DFT results

CdMg4Se5 (space group I-4) by r2SCAN meta-GGA => energy of formation -1.33 eV per atom
CaLaCrTiO6 (space group Pc) by r²SCAN+U => largest atomic moment 2.37 μB, magnetisation 0.00 T, lead of parallel spins over the best other order -11 meV per magnetic atom
Cd2AgF5 (space group Cmcm) by r²SCAN0 => calculated least direct gap 4.38 eV, density 5.52 g/cm³, energy above competing phases 69 meV/atom
Zn2TeS (space group I-42d), temperature: 600, bands: hse06, carriers: holes, doping: 19 by AMSET without the carriers' screening of phonons (r²SCAN's bands fitted to HSE06's, with spin-orbit coupling) => mobility of holes at 600 K by AMSET 13 cm²/(V s), mobility of holes at 600 K by AMSET along the second-best axis 11 cm²/(V s), share of polar phonons in the pure crystal's scattering of holes at 600 K 96 %, rate at which polar phonons scatter holes in the pure crystal at 600 K 148.9 per ps, mobility with 10¹⁹ holes per cm³ at 600 K by AMSET 11 cm²/(V s), conductivity with 10¹⁹ holes per cm³ at 600 K by AMSET 17 S/cm
zinc-blende GaSb (space group F-43m) by r2SCAN meta-GGA => shear modulus 35 GPa, Young's modulus 86 GPa [experiment: shear modulus 34 GPa (polycrystal, 298 K), Young's modulus 76 GPa (cubic, 298 K)]
Sc4GeTe4 (space group C2/m) by r2SCAN meta-GGA => bulk modulus 48 GPa
Al3RhSc4 (space group Im-3m) by r2SCAN meta-GGA => bulk modulus 96 GPa
SnInNaO4 (space group Pmc2_1) by r²SCAN+rVV10 => net moment 0.00 μB per atom
Bi2SiO5 (space group C2/c) by HSE06 hybrid DFT => calculated least direct gap 4.16 eV, density 7.82 g/cm³
Al2Cu4Ti3 (space group P-3m1) by r2SCAN meta-GGA (remark: the magnetic order is undecided) => net moment 0.00 μB per atom
huntite-type YAl3B4O12 by HSE06 hybrid DFT => calculated least direct gap 7.44 eV [experiment: optical gap 7.29 eV (vacuum-ultraviolet transmission cutoff)]
Al5Y9S21 (space group R3) by r2SCAN meta-GGA => bulk modulus 66 GPa
Na2KP (space group Pmmn) by HSEsol => calculated band gap 0.89 eV
α-BaSnP2O8 by BSE on r²SCAN => linear dichroism of the P K edge 0.77 Mb, depth of the P K edge's first peak under the conduction band by the Bethe-Salpeter equation -0.9 eV
ZnCdMg2S4 (space group I-42m) by Boltzmann equation in r²SCAN+rVV10 => ratio of the best direction's lattice thermal conductivity to the worst's at 300 K by the Boltzmann equation in r2SCAN 1.33, lattice thermal conductivity in its worst direction at 300 K by the Boltzmann equation in r2SCAN 7.90 W/(m K), mean width of the phonons, as a share of their frequency, in r2SCAN with dispersion forces at 300 K 1.2 %, mean lattice thermal conductivity at 300 K by the Boltzmann equation in r2SCAN 9.65 W/(m K)
VWMnB4 (space group Imm2) by DFT (PBEsol) => phonon-limited resistivity at 300 K along the best direction 17.19 μΩ cm, size of the mean spin polarisation of a current that phonons alone scatter 0.00 %, largest spin polarisation along any direction of a current that phonons alone scatter 0.00 %